crystal	symmetry	theory	remark	result	lab value
tetragonal Tl$_{2}$TeBr$_{6}$	P4/mnc	revTPSS	-	a-axis lattice constant 7.410 Å; lattice constant c 11.112 Å	a = 7.468 Å (X-ray powder diffraction)
orthorhombic YbCl$_{2}$ (ytterbium chloride)	Pbca	vdW-DF3-opt2	-	a-axis lattice constant 6.610 Å; cell length b 12.868 Å; lattice constant c 6.882 Å	a = 6.7, b = 13.18, c = 6.96 Å (diffraction, on the paper's own axes)
alpha-Sn$_{2}$Hg$_{3}$K$_{2}$S$_{8}$	-	r²SCAN	-	a-axis lattice constant 19.776 Å; cell length b 10.031 Å; lattice constant c 8.551 Å	a = 19.563, b = 9.853, c = 8.467 Å (single crystal, single-crystal X-ray diffraction, on the paper's own axes)
KAsSe2	Cc	LDA	-	a-axis lattice constant 7.524 Å; cell length b 10.107 Å; lattice constant c 12.390 Å; beta 108.75 degrees	-
tetragonal Pd-Sn compound PdSn$_{2}$	I4$_{1}$/acd	LDA	-	a-axis lattice constant 6.430 Å; lattice constant c 24.179 Å	a = 6.49, c = 24.39 Å (low-temperature, tI48)
hexagonal GaInO$_{3}$	P6$_{3}$/mmc	BEEF-vdW	-	a-axis lattice constant 3.376 Å; lattice constant c 12.262 Å	a = 3.31, c = 12.039 Å (database record of J. Inorg. Nucl. Chem. 30)
orthorhombic Sr$_{2}$SnSe$_{5}$ (strontium tin selenide)	P2$_{1}$2$_{1}$2	rVV10	-	a-axis lattice constant 12.301 Å; cell length b 16.805 Å; lattice constant c 8.701 Å	a = 12.028, b = 16.541, c = 8.611 Å (293 K, diffraction, on the paper's own axes)
monoclinic Pb$_{2}$VO$_{8}$Se$_{2}$Cl	P2$_{1}$	revPBE+D3	D3 may have made this false	a-axis lattice constant 8.397 Å; cell length b 5.347 Å; lattice constant c 10.723 Å; beta 111.17 degrees	a = 8.333, b = 5.317, c = 10.71 Å (single crystal, 293 K, single-crystal X-ray diffraction, on the paper's own axes)